Computed values

We ran PBE on ordered Hf$_{0.5}$Ti$_{0.5}$Si (Pmc2$_{1}$, #26) (+1.5% biaxial strain in the (001) plane) and found that its mean atomic volume is 16 Å^3/atom.

In the lab, CO2 (Pa-3) shows a volume of 14.82 Å³/atom (150 K, diffraction). We ran MACE-MPA-0 (machine-learned potential) on CO$_{2}$ (P3$_{1}$21, #152) and found that its mean atomic volume is 7 Å^3/atom.

We ran PBEsol on ZrHf3Si4 (Cmc21) (Cmc21 order with 50% unlike pairs) and found that its mean atomic volume is 17 Å^3/atom.

When ordered Cd$_{0.5}$Zn$_{0.5}$Se$_{0.5}$Te$_{0.5}$ (P3m1, #156) is calculated with PBE, the mean atomic volume is 29 Å^3/atom.

When Ge$_{2}$SbAlTe$_{5}$ (P3m1, #156) (at 3 GPa) is calculated with rVV10, the mean atomic volume is 28 Å^3/atom.

We ran PET-MAD-S 1.6 (machine-learned potential) on ordered AlAs$_{0.5}$Sb$_{0.5}$ (R3m, #160) (-1% uniaxial strain along [11-20]) and found that its mean atomic volume is 26 Å^3/atom.

We ran PBEsol on MgAl$_{2}$CSi (P3m1, #156) (at 3 GPa) and found that its mean atomic volume is 15 Å^3/atom.

We ran PET-OMat-S (machine-learned potential) on ordered Cd$_{0.5}$Hg$_{0.5}$S$_{0.5}$Se$_{0.5}$ (P3m1, #156) (-1.5% uniaxial strain along [11-20]) and found that its mean atomic volume is 28 Å^3/atom.

When PbBiFeTiO$_{6}$ (Imm2, #44) (+2% biaxial strain in the (001) plane) is calculated with PBEsol, the mean atomic volume is 13 Å^3/atom.

We ran SevenNet-0+D3(BJ) (machine-learned potential) on ordered WS$_{1.5}$Se$_{0.5}$ (P$\bar{3}$m1, #164) (+1.2% biaxial strain in the (0001) plane) and found that its mean atomic volume is 18 Å^3/atom.

When AuTlSeTe (P3m1, #156) (at 2 GPa) is calculated with PBEsol, the mean atomic volume is 30 Å^3/atom.

When half-Heusler MgNiBi (at 2 GPa) is calculated with r²SCAN, the mean atomic volume is 19 Å^3/atom.